According to rev-vdW-DF2, orthorhombic FeCuSeTe (space group Pmm2) (biaxially strained by +0.8% in the (001) plane) has a length of lattice vector a of 3.914 Å, a b-axis lattice constant of 3.916 Å, a unit-cell edge length c of 5.667 Å, a mass per unit volume of 6.232 g/cc, a mean nearest-neighbour distance of 2.463 Å and a minimum first-shell coordination distance d_min of Se of 2.419 Å. According to GGA-PBEsol, trigonal PbSiC2 (space group P3m1) (biaxially strained by -2% in the (0001) plane) has a mean atomic volume of 13.5 Å³ per atom. At the r2SCAN meta-GGA level, rutile TiO2 (space group P42/mnm) (+1.5% biaxial strain in the (001) plane, other dimensions held) shows a strain energy per atom of 6.265 meV/atom and a mean biaxial stress (tension positive) of 6.671 GPa. According to r2SCAN meta-GGA, triclinic Nb4O5S5 (space group P-1) (remark: doubtful: it includes the strain energy of another functional's geometry) has a formation energy of -1.67 eV atom⁻¹. At the revPBE level, monoclinic ZnCdMg2Se4 (space group Pm) shows a mean atomic volume of 27.6 Å³ per atom. According to PET-MAD-S 1.6+D3(BJ) (machine-learned potential), trigonal Mg3CdS3Te (space group P3m1) (biaxially strained by +1% in the (0001) plane) has a mean atomic volume of 25.6 Å³ per atom. At the SevenNet-l3i5 (machine-learned potential) level, Hf2VC3 (space group P-3m1) shows a B0 of 254 GPa. At the GGA-PBEsol level, orthorhombic Ag3LiO2 (space group Ibam) (biaxially strained by +1.5% in the (001) plane) shows a computed band-gap energy of 0.76 eV. At the GGA-PBE level, rhombohedral AlGaAsSb (space group R3m) (biaxially strained by -2% in the (10-10) plane) shows a computed smallest direct gap of 0.204 eV. According to GGA-PBEsol, CoNiSi2 (space group P4mm) has a near-Fermi-level density of states (DOS, window half-width ≈ 0.2 eV) of 0.466 states/eV per atom and an average Fermi velocity of 3.349 10⁵ m/s. According to GGA-PBE, orthorhombic lanthanum gallium oxide (space group Imma) has a computed band-gap energy of 3.56 eV. Experimentally, LaGaO3 (Pnma) has a band gap of 4.4 eV. At the MACE-MPA-0 (machine-learned potential) level, monoclinic Al4Ga3YN8 (space group Cm) shows a minimum optical phonon frequency ω_min at the Γ point (imaginary modes negative) of 69.62 cm^-1.